As measured, MoTe2 (P63/mmc) has a smallest direct gap of 1.03 eV (room-temperature photoluminescence). DFT-HSE06 gives hexagonal MoTe2 a computed direct band gap of 1.43 eV.

DFT-HSE06 predicts that CdSbS3 (P-1) has a computed direct band gap of 2.02 eV.

DFT-HSE06 gives GeBr2 (P-3m1) a computed direct band gap of 2.92 eV.

DFT-HSE06 predicts that SrPbAlNbO6 (F-43m) has a computed direct band gap of 4.47 eV and a computed SOC-corrected band gap of 4.17 eV.

DFT-HSE06 predicts that Tl2MgF4 (I4/mmm) has a computed direct band gap of 4.70 eV.

DFT-HSE06 gives CsNaTiO3 (Cmcm) a computed direct band gap of 5.23 eV.

LAK gives CuBeP (F-43m) a computed direct band gap of 1.98 eV.

DFT-HSE06 predicts that KNa4H4F (I4/m) has a computed direct band gap of 5.40 eV.

In experiments on TlSbSe2 (monoclinic, P21), the band gap is 0.82 eV (single crystal). DFT-HSE06 gives TlSbSe2 (R-3m) a computed direct band gap of 0.19 eV.

DFT-r2SCAN predicts that NaNbTe2 (P6_3/mmc) has a computed direct band gap of 0.95 eV.

DFT-HSE06 gives Rb3GeOS2 (C2/m) a computed direct band gap of 3.38 eV.

DFT-HSE06 gives RbNaO (P4/nmm) a computed direct band gap of 3.80 eV.

DFT-r2SCAN predicts that Li2WO4 (P2/c) has a computed direct band gap of 4.01 eV.

DFT-HSE06 predicts that cubic perovskite RbPbF3 has a computed direct band gap of 3.87 eV.

DFT-HSE06 gives LiHgSbS3 (Cc) a computed direct band gap of 2.45 eV.

rev-vdW-DF2 predicts that BeHfSe3 (Cmc2_1) has a computed direct band gap of 0.65 eV.

DFT-PBEsol gives CaTiOF4 (Cc) a computed direct band gap of 3.93 eV.

DFT-r2SCAN gives NaGaSnO4 (P2_1/m) a computed direct band gap of 3.48 eV.

DFT-r2SCAN gives VO2F (Cc) a computed direct band gap of 2.42 eV.

DFT-HSE06 gives Tl2NiSe2 (Pbam) a computed direct band gap of 1.32 eV.

DFT-r2SCAN gives K2Nb2Si3O12 (P2_13) a computed direct band gap of 3.97 eV.

DFT-HSE06 predicts that Li2TeCl6 (P-31m) has a computed direct band gap of 3.49 eV.

DFT-HSE06 predicts that RbLa2SbO2 (P-3m1) has a computed direct band gap of 0.37 eV, a theoretical density of 5.86 g/cc and an E_hull (compound itself excluded from the hull) of 355 meV per atom.

DFT-HSE06 predicts that K2ThMo3O12 (C2/c) has a computed direct band gap of 5.06 eV.